- hcp Fe (P63/mmc), +1.2% shear strain between [11-20] and [1-100]: r2SCAN+rVV10 computed band gap 0.0 eV [experiment: unstrained Fe (Im-3m): band gap 0 eV (a metal, no gap)]
- RbTiBr₃ (P6₃/mmc), -1.6% biaxial strain in the (11-20) plane: PBEsol near-Fermi-level density of states (DOS, window half-width ≈ 0.2 eV) 0.472 states/eV per atom, maximum spin magnetic moment on a single atom 1.014 Bohr magnetons, ΔE vs. the undeformed cell 2.149 meV/atom, average in-plane stress (tensile positive) -0.716 GPa
- Ba3Ti2O7 (Imm2): r²SCAN conduction-band effective mass 0.92 m₀
- TiNbO₄ (I4̄m2): SCAN near-Fermi-level density of states (DOS, window half-width ≈ 0.2 eV) 0.426 states/eV per atom, spin polarization ratio near the Fermi energy 77.65 %, maximum spin magnetic moment on a single atom 0.497 Bohr magnetons
- In₄NAs₃ (P3m1), +1% uniaxial strain along [0001]: HSE06 average volume per atom 25 A^3/atom
- BaSr₂Ti₃O₉ (P3̄m1), +1.6% biaxial strain in the (0001) plane: SevenNet-l3i5 (machine-learned potential) ΔE vs. the undeformed cell 6.532 meV/atom, average in-plane stress (tensile positive) 5.143 GPa
- V₂S₅ (Pmmn): rev-vdW-DF2 computed band gap 0.4 eV
- Ti₅Cu₆Al (Immm), +1.6% biaxial strain in the (010) plane: PBEsol average volume per atom 14 A^3/atom